First-principles data

Task: estimate the HSEsol result for tetragonal Pt4Pd3Si in No. 139 (+1.12% shear strain between [110] and [001]).
Answer: computed energy band gap 0.00 eV

Task: estimate the HSE06 result for rhombohedral barium hexafluorostannate in No. 166.
Answer: computed energy band gap 7.55 eV

Task: estimate the HSE06 result for GaAl3N2P2 in Pm (+3% uniaxial strain along [001]).
Answer: computed energy band gap 1.32 eV

Task: estimate the AM05 result for tetragonal Hf4CoAl in No. 97.
Answer: computed energy band gap 0.00 eV

Q: What does LDA give for orthorhombic VRuPdAu in No. 47?
A: The computed energy band gap is 0.00 eV.

Task: estimate the HSEsol result for tetragonal Zr2TaIr in No. 131 (on the lattice of Ti2TaIr).
Answer: computed energy band gap 0.00 eV

Task: estimate the LDA result for VMo3 in Fm-3m (on the lattice of VCr3).
Answer: computed energy band gap 0.00 eV

Task: estimate the rev-vdW-DF2 result for tetragonal Ta4RhAu3 in No. 139.
Answer: computed energy band gap 0.00 eV

Q: What does HSE03 give for HgCd2SSe2 in Cm?
A: The computed energy band gap is 0.63 eV.

Q: What does r²SCAN give for orthorhombic In2Ga2NP2As in No. 25?
A: The computed energy band gap is 0.00 eV.

Q: What does HSE06 give for trigonal CuRhS2 in No. 164?
A: The computed energy band gap is 0.92 eV.

Q: What does r2SCAN+SOC give for hexagonal AuB3 in No. 187?
A: The computed energy band gap is 0.00 eV.

Q: What does HSE06 give for monoclinic Zr2P2O in No. 12 (-2% biaxial strain in the (100) plane)?
A: The computed energy band gap is 0.00 eV.

Q: What does GGA-PBEsol give for orthorhombic TaNbCN in No. 44?
A: The computed energy band gap is 0.00 eV.

Q: What does HSE06 give for LiO in P42/mnm?
A: The computed energy band gap is 5.49 eV.
When LiO (P63/mmc) is measured, the optical gap is 3.0 eV (powder, 295 K, UV/Vis diffuse reflectance).

Q: What does PBE0 give for wurtzite BeO in P63mc (+0.75% biaxial strain in the (11-20) plane)?
A: The computed energy band gap is 10.15 eV.
In the lab, unstrained BeO (P63mc) shows a band gap of 10.6 eV.

Task: estimate the DD-r2SCANH result for rhombohedral NaSc2BiO6 in No. 146 (at 8 GPa).
Answer: computed energy band gap 4.28 eV

Q: What does PBEsol+SOC give for TiTaAl2 in P2/m?
A: The computed energy band gap is 0.00 eV.

Task: estimate the HSE06 result for rhombohedral cadmium cyanamide in No. 166.
Answer: computed energy band gap 3.63 eV

Q: What does r²SCAN give for nine-layer rhombohedral barium ruthenate (-0.8% uniaxial strain along [0001])?
A: The computed energy band gap is 0.00 eV.

Task: estimate the LDA result for Nb2Ru in P-3m1 (at 6 GPa).
Answer: computed energy band gap 0.00 eV

Task: estimate the GGA-PBEsol result for orthorhombic CsAgSiC in No. 40.
Answer: computed energy band gap 1.06 eV

Q: What does HSE06 give for cubic ordered Mg0.25Cd0.75S in No. 215 (-2.4% biaxial strain in the (001) plane, other dimensions held)?
A: The computed energy band gap is 2.77 eV.

Task: estimate the CAM-B3LYP result for tetragonal YGe2NbO8 in No. 82.
Answer: computed energy band gap 7.69 eV